Crystal & Symmetry & Case & Functional & Remark & Result & measured \\
\hline
silver cobalt fluoride (AgCoF$_{4}$) & Cmmm, #65 & - & hybrid DFT (HSE06) & not the ground state & volume 14 Å³ per atom & - \\
(100)-oriented La$_{3}$Pd$_{2}$Si$_{2}$N$_{3}$ surface & I4/mmm, #139 & 3.9 Å film & hybrid DFT (HSE06) & - & calculated band gap 0.0 eV & - \\
Sr-Au-In compound SrAuIn & Pnma, #62 & (100) surface, 11.5 Å film & DFT (r2SCAN) & - & work function 3.8 eV & - \\
triclinic copper tungstate & - & hafnium atom occupying a copper lattice site, 1 in 4 & DFT (r2SCAN) & not the ground state & lattice constant a 4.751 Å; lattice constant b 4.933 Å; lattice constant c 5.810 Å; mean distance from the doped site to its 4 nearest neighbours 2.044 Å; change in volume per atom 1.990 % & - \\
Hf-Ti-Ga compound HfTi$_{5}$Ga$_{6}$ & Immm, #71 & neutral antisite titanium on the gallium sublattice (next to 4 Ga, 1 Hf and 7 Ti), 36-atom cell & DFT (r2SCAN) & - & density of states within about 0.4 eV of the Fermi level 0.734 states/eV per atom & - \\
ruthenium platinum phosphide (RuPtP) & F$\bar{4}$3m, #216 & (110) surface, 3.9 Å film & PET-MAD-S 1.6 (machine-learned potential) & - & surface energy 1.9 J/m² & - \\
Pd4AgO8 & C2/m & (110) surface, 10.4 Å film & HSE12s & - & work function 7.1 eV & - \\
manganese aluminum silicide (MnAlSi) & Pnma, #62 & (010) surface, 4.5 Å film & hybrid DFT (HSE06) & doubtful & work function 4.3 eV & - \\
HfNbMn2 & P4/mmm & W substituting for Nb, 1 in 8 & DFT (r2SCAN) & - & lattice constant a 3.087 Å; lattice constant c 6.205 Å; mean distance from the doped site to its 8 nearest neighbours 2.606 Å; change in volume per atom -0.673 % & - \\
InGa3S4 & R3m & neutral S interstitial, 32-atom cell, from the pure elements & r2SCAN+D3(BJ) & - & defect formation energy 1.9 eV & - \\
BiSb$_{3}$Te$_{6}$ & Pm, #6 & - & PET-OMat-S+D3(BJ) (machine-learned potential) & - & shear modulus (Hill average) 15.97 GPa; Young's modulus (Hill average) 40.67 GPa; Poisson's ratio (Hill average) 0.274 & BiSb3Te6 (alloy, R-3m): shear modulus 20 GPa (ultrasonic pulse-echo); Bi0.5Sb1.5Te3 (alloy, R-3m): Young's modulus 51 GPa (polycrystal, melt spun, plasma activated sintered, pulse-echo), Poisson's ratio 0.36 (polycrystal, zone melted, normal to growth direction) \\
WTiSi$_{2}$C$_{4}$ & P3m1, #156 & - & rev-vdW-DF2 & doubtful: it includes the strain energy of another functional's geometry & energy of formation 0.0 eV per atom & - \\
wurtzite-stannite Cu2CdGeS4 & Pmn21 & Au substituting for Cd, 1 in 4 & hybrid DFT (HSE06) & doubtful: it includes the strain energy of another functional's geometry & substitution energy 2.4 eV & - \\
(110)-oriented Mo$_{3}$GeSi$_{5}$ surface & Imm2, #44 & 12.2 Å film & DFT (r2SCAN) & - & mean distance to the nearest neighbour 2.538 Å; distance between the film's outermost nuclei 11.10 Å; shortest distance between two atoms 2.458 Å & - \\
(11$\bar{2}$0)-oriented Sr$_{2}$AsI surface & R$\bar{3}$m, #166 & 4.6 Å film & hybrid DFT (HSE06) & - & calculated band gap 1.8 eV & - \\
LaCoNiAs2 & Cmme & P substituting for As (4-fold site), 1 in 12 & DFT-LDA & - & density of states within about 0.4 eV of the Fermi level 0.623 states/eV per atom & - \\